Crystal, Symmetry, Case, Functional, Remark, Result, experiment
rutile SnO2, P42/mnm, "neutral H interstitial, under +3% of biaxial strain in the (001) plane, 24-atom cell, O-rich", MACE-MPA-0 (machine-learned potential), -, formation enthalpy 0.01 eV, -
MgZnTe2, P3m1, "(11-20) slab, t_film = 8.9 Å", PBE, -, average nearest-neighbor distance 2.671 Å; distance between the top and bottom atomic planes of the slab 7.355 Å; shortest nearest-neighbor distance 2.601 Å, -
Hf3WO8, Cmmm, "(100) slab, t_film = 6.8 Å", LDA, -, work function 4.68 eV, -
Ga6AsSb5, Cm, "Si substituting for Ga (site 6 of 6), 1 in 18", PBE, doubtful: it includes the strain energy of another functional's geometry, substitutional energy 1.04 eV, -
TiSn2SSe5, Cm, "two-dimensional structure, layer count 2", PBE+D3(BJ), -, electronic density of states near the Fermi level (within about 0.2 eV) 0.236 states/eV per atom, -
Ti2HfCN2, I4/mmm, -, PET-OMAD-S (machine-learned potential), -, lowest zone-centre optic mode frequency (negative when imaginary) 172.3 cm-1, -
BaSnF4, P4/nmm, "two-dimensional structure, layer count 2", PBE+D3(BJ), -, electron band mass 0.46 m_0, -
RuSe2, Pa-3, -, PBEsol, -, ΔHf -0.49 eV/atom, "formation enthalpy = -162.1 kJ/mol, or -0.5599 eV/atom (298.15 K, static decomposition pressures)"
WSeS, C2/m, "neutral Se interstitial, 24-atom cell, from the pure elements", PBE+D3(BJ), -, formation enthalpy 2.98 eV, -
ThOSe, P4/nmm, "Te_Se, 1-in-8 replacement", r²SCAN+rVV10, -, substitutional energy 1.32 eV, -
wurtzite InN, -, "(11-20) slab, t_film = 3.6 Å", PBE, -, surface energy per unit area 1.05 J m-2, -
InGaN2, Cm, "C_N (site 6 of 6), 1-in-18 replacement", PBE, -, substitutional energy 2.94 eV, -
Ga4P2AsSb, Cm, "(010) slab, t_film = 6.0 Å", PBEsol, -, average nearest-neighbor distance 2.395 Å; distance between the top and bottom atomic planes of the slab 4.824 Å; shortest nearest-neighbor distance 2.317 Å, -
Nb3C2N, P6322, -, WC, doubtful: it includes the strain energy of another functional's geometry, enthalpy of mixing ΔH_mix from the P63/mmc end members NbN and NbC -8.945 meV/atom, -
LiMgFe4O8, F-43m, -, PBEsol, "not the ground state; doubtful: the run may have ended in a false, metastable or unconverged electronic or spin state", magnetic moment 1.06 μ_B/atom, -
Nb2O5, Pmmn, "(010) slab, t_film = 19.5 Å", PBE, -, calculated electronic band gap 1.29 eV, bulk Nb2O5 (amorphous): band gap = 3.4 eV
SnSSe, P3m1, "two-dimensional structure, layer count 3", r²SCAN+rVV10, doubtful, valence band maximum below the vacuum level 6.17 eV, -
Sn2SeS, P4/mmm, -, LDA, -, Γ-point frequency of the computational cell's topmost phonon branch 108.8 cm-1, -
Al3InN4, P-43m, -, PET-OMat-S (machine-learned potential), -, shear sound speed (polycrystalline) 4.793 km/s; elastic-constant Debye temperature TD 695.3 K, -
moganite (SiO2), C2/c, "(001) slab, t_film = 13.7 Å", LDA, -, surface energy per unit area 2.45 J m-2, SiO2 (amorphous): mean surface energy = 0.26 J/m² (siloxane (Si-O-Si) surface)
SrCa3Pb12, Im-3m, "N_i×, 32-atom cell, chemical potentials of the pure elements", PET-MAD-S 1.6 (machine-learned potential), -, formation enthalpy 2.79 eV, -
FeB-type TiSi, -, "(100) slab, t_film = 6.5 Å", PBEsol, doubtful, electronic density of states near the Fermi level (within about 0.2 eV) 0.598 states/eV per atom, -
GaAl2P3, P3m1, "(11-20) slab, t_film = 7.8 Å", MS2, doubtful: it includes the strain energy of another functional's geometry, surface energy per unit area 0.99 J m-2, -
CoTa2O6, P42/mnm, "neutral O vacancy (site 1 of 2), 36-atom cell", r2SCAN, -, calculated electronic gap between occupied and empty levels 0.000 eV, -
1T-CrTe2, P-3m1, "sheet, 3 layers", rev-vdW-DF2, -, magnetic moment 0.81 μ_B/atom, -
hexagonal MoTe2, -, -, r²SCAN+rVV10, -, electron band mass 0.51 m_0, -
ScNi2, Fd-3m, -, AM05, -, electronic density of states near the Fermi level (within about 0.4 eV) 0.789 states/eV per atom, -
PbHg2Zn3Se6, Cm, -, PET-MAD-S 1.6 (machine-learned potential), -, elastic-constant Debye temperature TD 142.5 K, -
FeCo2Ni3, P4mm, "(110) surface, 6.9 Å film", PBEsol, -, average nearest-neighbor distance 2.388 Å; distance between the top and bottom atomic planes of the slab 5.310 Å; shortest nearest-neighbor distance 2.356 Å, -
In2ScGaO6, R3, "Sn_Ga, 1-in-4 replacement", PBEsol, -, calculated widest DOS gap near the Fermi level EF 2.167 eV; calculated electronic gap between occupied and empty levels 0.000 eV, -
BaCd2Sb2, P-3m1, "H_i×, 30-site supercell", PBEsol, -, electronic density of states near the Fermi level (within about 0.4 eV) 0.127 states/eV per atom, -
HfTi3, P63/mmc, "(0001) slab, t_film = 9.3 Å", LDA, doubtful: it includes the strain energy of another functional's geometry, surface energy per unit area 2.08 J m-2, -